First-principles data

Calculations on GaClBrI (P21/m) with r2SCAN+D3(BJ) (remark: doubtful) yield a hole effective mass m_h* harmonically averaged over directions of 2.528 m0.
With HSE, we obtain for AgAuInAlS2Se2 (No. 5) an average bond length from Au to its 2 closest atoms of 2.391 Å and an average bond length from Ag to its 2 closest atoms of 2.582 Å.
Calculations on Au6TeSe6 (R-3m) with GGA-PBEsol yield a mean density of states in a window of roughly ±0.4 eV centred on E_F of 0.443 states/eV per atom.
Calculations on KMgSbCl6 (No. 149) with PET-MAD-S 1.6 (machine-learned potential) yield a Hill-averaged shear modulus G_H of 6.57 GPa, a VRH-averaged elastic modulus E of 17.47 GPa, an elastic constant C11 of 36.34 GPa, an elastic constant C12 of 22.62 GPa, an elastic constant C13 of 11.67 GPa and an elastic constant C33 of 14.94 GPa.
With GGA-PBEsol, we obtain for ZrMoRu intermetallic (No. 107) a lowest zone-centre optic mode frequency (negative when imaginary) of 141.7 cm⁻¹, an ab-plane electron-phonon resistivity at 300 K of 32.85 μΩ·cm, a phonon-limited resistivity along the c axis at 300 K of 52.06 μΩ·cm, an electron-phonon coupling strength λ of 0.618 and a 300 K electron mean free path of 3.972 nm.
With HSE, we obtain for strontium selenide (Sr2Se3) (No. 109) (1 GPa) (remark: without LO-TO splitting) a top zone-centre optical mode of 275 cm⁻¹.
Calculations on NiB (Pnma) with r²SCAN (remark: without LO-TO splitting) yield a top zone-centre optical mode of 799 cm⁻¹.
With HSE06+BSE, we obtain for potassium metazirconate (No. 65) an E_b^exc of the direct-exciton ground state of 0.600 eV and a refractive index n at 589 nm with electron-hole interaction of 2.032.
Calculations on M'-YTaO4 (P2/c) with HSE yield a calculated lowest direct band-gap energy E_dir of 6.168 eV. Measurements on YTaO4 (C2/c) find an optical gap of 5.0 eV (single crystal, absorption edge from Tauc plots of polarized transmittance).
With r²SCAN, we obtain for TiCoAl intermetallic (No. 107) (uniaxial strain ε = -1% along [001]) a ρλ figure of merit for basal-plane transport of 12.31 10⁻¹⁶ Ω m² and an out-of-plane (c-axis) ρλ product of 14.24 10⁻¹⁶ Ω m².
Calculations on beta-cristobalite silicon(IV) oxide (No. 122) (+3.6% [110]/[001] shear strain) with non-SCC DFTB (tight binding) yield an E_strain of 1.459 meV/atom and a shear stress σ_s of 0.939 GPa.
With PET-OMAD-S (machine-learned potential), we obtain for indium gallium aluminum arsenide (In2GaAl2As5) (No. 119) (remark: without LO-TO splitting) a top zone-centre optical mode of 361 cm⁻¹.
With r²SCAN, we obtain for TeS2 (P41212) a lowest zone-centre optic mode frequency (negative when imaginary) of 28.64 cm⁻¹, a relative permittivity ε_r (electronic contribution, averaged over directions) of 11.60 and a long-wavelength refractive index n_∞ averaged over polarisation directions of 3.405.
Calculations on strontium zinc fluoride (SrZn2F6) (No. 12) ((001)-plane biaxial strain: -2.4%) with vdW-DF-cx yield an E_strain of 5.085 meV/atom and a mean in-plane stress (negative in compression) of -2.336 GPa.
With HSEsol, we obtain for TiTaWRh (F-43m) (remark: doubtful) a mean density of states in a window of roughly ±0.2 eV centred on E_F of 0.274 states/eV per atom.
With DFT-LDA, we obtain for RuPd5 (P-62m) a mean density of states in a window of roughly ±0.2 eV centred on E_F of 1.925 states/eV per atom.